With HSE06 hybrid DFT, we obtain for triclinic francium silver gold sulfide (Fr2AgAu5S4) (space group P-1, triclinic) a theoretical band gap of 2.4 eV.
With r2SCAN meta-GGA, we obtain for rhombohedral barium calcium bismuth bromide (BaCaBiBr) (space group R-3m, rhombohedral) a theoretical band gap of 2.2 eV.
Calculations on trigonal Y-Pt-Pd-Zn compound Y2Pt3PdZn2 (space group P3m1, trigonal) with HSE06 hybrid DFT yield a theoretical band gap of 0.0 eV.
With r2SCAN meta-GGA, we obtain for tetragonal Mg-Au-Cu compound MgAuCu2 (space group I4/mmm, tetragonal) a theoretical band gap of 0.0 eV.
With HSE06 hybrid DFT, we obtain for tetragonal strontium silver lithium germanide (SrAgLiGe2) (space group I-4m2, tetragonal) a theoretical band gap of 0.0 eV.
Calculations on trigonal Sn2ZrS3Te3 (space group P3m1, trigonal) with optB86b-vdW yield a theoretical band gap of 0.0 eV.
Calculations on monoclinic zirconium trisulphide (ZrS3) (space group P2_1/m, monoclinic) with LC-ωPBE yield a theoretical band gap of 6.9 eV. Measurements on it find a band gap of 2.0 eV (roughly, at an unstated temperature).
Calculations on monoclinic elemental phosphorus (P) (space group P2/m, monoclinic) (+1% [010] uniaxial strain) with HSE06+D3(BJ) yield a theoretical band gap of 0.0 eV. In the lab, unstrained P (black phosphorus (orthorhombic), Cmce) shows a band gap of 0.33 eV (4.4 K, scanning tunneling spectroscopy).